Simulation summary

Calculations on L12 Al3Lu (+1% (001) biaxial strain) with DFT-PBE yield a density of states within about 0.2 eV of the Fermi level of 0.361 states/eV per atom, an energy relative to the unstrained cell of 1.626 meV/atom and a mean in-plane stress, positive in tension of 1.685 GPa.

Calculations on TiCs2F6 in P-3m1 (+0.75% (0001) biaxial strain) with DFT-PBEsol yield an energy relative to the unstrained cell of 0.311 meV/atom and a mean in-plane stress, positive in tension of 0.377 GPa.

With DFT-PBE, we obtain for ZnMg3O4 in Pm-3m ((001) in-plane biaxial strain of +1.6%, no out-of-plane cell relaxation) an energy relative to the unstrained cell of 4.961 meV/atom and a mean in-plane stress, positive in tension of 5.229 GPa.

Calculations on tausonite (TiSrO3) with DFT (r2SCAN) (remark: doubtful) yield a hole mass (harmonic mean over directions) of 1.152 m_e.

Calculations on NbSeTe in R3m with PBE+D3(BJ) yield a density of 7.173 g/cm³, a mean distance to the nearest neighbour of 2.655 Å, a lattice constant a of 3.516 Å, a lattice constant c of 19.43 Å and a mean distance from the Nb site to its 6 nearest neighbours of 2.689 Å.

With hybrid DFT (HSE06), we obtain for GeSi3O8 in C2/m (+1.5% (010) biaxial strain) a theoretical band gap of 5.4 eV.

Calculations on Ti3ScC4 in Cmmm (+1.5% (010) biaxial strain) with DFT-PBEsol yield a volume of 11 Å³/atom.

Calculations on NbYO4 in P21/c with DFT-PBEsol yield a theoretical band gap of 2.2 eV. Measurements on NbYO4 (monoclinic fergusonite, C2/c) find a band gap of 4.55 eV (powder, UV-vis diffuse reflectance).

With revPBE, we obtain for Sn4Ge3 in C2/m a density of states within about 0.2 eV of the Fermi level of 0.481 states/eV per atom.

With revPBE+D3(BJ), we obtain for Zn3SSeTe in Cm (ε_[010] = -0.8%, uniaxial) an energy relative to the unstrained cell of 0.285 meV/atom and a uniaxial stress, positive in tension of -0.539 GPa.

With DFT-PBE, we obtain for CrHf4Si in P4/mcc a largest spin moment on one atom of 0.000 μB.

With DFT-PBE, we obtain for Al5P2As3 in R3m (+0.5% (0001) biaxial strain) a static dielectric constant of 11.

Calculations on 6H-SiC in P63mc with DFT-PBEsol yield a density of 3.204 g/cm³, a mean distance to the nearest neighbour of 1.889 Å, a lattice constant a of 3.084 Å, a lattice constant c of 15.13 Å and a shortest distance from Si to another atom of 1.888 Å. When it is measured, the density is 3.21 g/cm³ (6H, calculated from cell, X-ray) and a = 3.082, c = 15.112 Å (α).

Calculations on NbV2TiO8 in Cmm2 (shear strain of +1.5% between the [001] and [100] directions) with DFT-PBE yield a mean distance to the nearest neighbour of 1.920 Å, a shortest distance from Ti to its first shell of neighbours of 1.924 Å and a longest distance from Ti to its first shell of neighbours of 2.063 Å.

With hybrid DFT (HSE06), we obtain for Cd5S3Te2 in I-4m2 a theoretical smallest direct gap of 1.274 eV.

With DFT-PBEsol, we obtain for Ga2Al3PSb4 in R3m (+2% biaxial strain in the (0001) plane, other dimensions held) a theoretical band gap of 0.0 eV.

Calculations on ZrSi in F-43m (pressurized to 12 GPa) with DFT-PBEsol yield a volume of 23 Å³/atom. Measurements on ZrSi (Cmcm) at ambient pressure find a volume of 17.49 Å³/atom (diffraction).

Calculations on a two-dimensional structure of PtVS2Se2 (keeping the VSnS2Se2 lattice) with DFT (LDA) yield a magnetic moment of 0.2 μB/atom.

Calculations on GeSnO4 in Cmmm with DFT-PBE yield a density of 6.334 g/cm³, a mean distance to the nearest neighbour of 1.952 Å, a lattice constant a of 6.527 Å, a lattice constant b of 6.645 Å, a lattice constant c of 3.087 Å and a mean distance from the Sn site to its 6 nearest neighbours of 2.071 Å.

Calculations on SnHfO4 in P-4m2 with DFT-PBEsol yield an electron effective mass of 0.29 m_e.

With DFT-PBEsol, we obtain for Cu7Al in R-3m (-1.6% biaxial strain in the (11-20) plane) a density of states within about 0.2 eV of the Fermi level of 0.295 states/eV per atom, an energy relative to the unstrained cell of 4.890 meV/atom and a mean in-plane stress, positive in tension of -3.956 GPa.

Calculations on MnCrO4 in Cmmm (ε_[001] = +1.6%, uniaxial) with DFT-PBE yield a magnetic moment of 0.2 μB/atom. When unstrained Mn0.5Cr0.5O2 (alloy, orthorhombically distorted rutile, CaCl2 type, Pnnm) is measured, the saturation moment per atom is 0.107 μB.

With PET-MAD-S 1.6 (machine-learned potential), we obtain for Ga3PAsSb in P3m1 an elastic constant C44 of 35.16 GPa.

With DFT (LDA), we obtain for NiSi2 in Fm-3m (+2.25% shear strain between [001] and [110]) a density of states within about 0.2 eV of the Fermi level of 0.291 states/eV per atom, a mean Fermi velocity of 6.470 10⁵ m/s, an energy relative to the unstrained cell of 1.605 meV/atom and a shear stress of 1.932 GPa.